DFT results

Crystal	Symmetry	Functional	Result	measured
Al2 Ir1 Li1	Fm-3m	r2SCAN meta-GGA	V/N 13.5 A^3/atom	volume = 13.54 Å³/atom (diffraction)
ZrOSe	P4/nmm	derived from G0W0@r2SCAN (with r2SCAN's spin-orbit coupling added)	theoretical absolute offset from 0.8 eV of the G₀W₀ energy gap Eg including spin-orbit interaction 0.65 eV	-